Computed values

According to PBEsol, BaTaO3 (Pm-3m, #221) has a lattice parameter a of 4.073 Å, a density of 9.003 g/cc and an average nearest-neighbor distance of 2.205 Å. At the revPBE level, Na2TaBiO6 (P4/mmm, #123) (remark: doubtful) shows an average DOS within approximately ±0.2 eV of the Fermi level of 0.127 states/eV per atom. At the PBEsol level, rock-salt scandium monosulfide (Fm-3m, #225) shows a V/N of 17 Å^3/atom. In experiments on ScS (Fm-3m), the volume is 17.23 Å³/atom (diffraction). At the PBEsol level, ScInAlN3 (P-3m1, #164) (P-3m1 site ordering, fraction of unlike pairs = 17%) shows an electron effective mass of 0.52 m_e. According to PBEsol, Li2FeNiO4 (I-4m2, #119) has a lattice parameter a of 4.006 Å, a cell parameter along the c axis of 8.122 Å, a density of 4.903 g/cc, an average nearest-neighbor distance of 1.915 Å, a minimum first-shell coordination distance d_min of Li of 2.007 Å and a distance from Li to its farthest first-shell neighbor of 2.197 Å. At the PBEsol level, cubic sodium antimonide (remark: without LO-TO splitting) shows a highest optical phonon frequency at Γ of 166 cm⁻¹. At the GLLB-SC level, Li5PS4Cl2 (Amm2) (+1% biaxial strain in the (001) plane) (remark: doubtful) shows a directionally averaged hole effective mass (harmonic mean) of 1.676 m_e. According to MS2, Li2Ga5 (P4/mbm) (remark: doubtful: it includes the strain energy of another functional's geometry) has a ΔHf of -0.2 eV/atom. According to PBE, Mg2TiGeO6 (R3, #146) ((0001) in-plane biaxial strain of +1%) has an E_strain of 2.302 meV atom⁻¹ and an average in-plane stress (tensile positive) of 3.862 GPa. At the PBE+D3(BJ) level, magnesia (uniaxial strain ε = -0.75% along [110]) shows a directionally averaged hole effective mass (harmonic mean) of 0.865 m_e, an E_strain of 0.612 meV atom⁻¹ and a uniaxial stress (+ tensile, − compressive) of -2.418 GPa. At the MACE-MPA-0+D3(BJ) (machine-learned potential) level, Ga3Al3NP5 (Cm, #8) shows a Voigt–Reuss–Hill shear modulus of 39.17 GPa and a Young's modulus (Voigt–Reuss–Hill average) of 102.5 GPa. According to PBEsol, MoCrSi2 (P2_1, #4) ((001) in-plane biaxial strain of -2.4%) has a V/N of 13 Å^3/atom.